DFT results

Compound	Space group	System	Functional	Computed electronic band gap [eV]	expt.
tungsten(IV) selenide (WSe2)	P-6m2, #187	at a pressure of 8 GPa	DD-r²SCANH	1.48	WSe2 (P-6m2): optical gap 1.74 eV (film, 1 layer, 12 K, micro-photoluminescence)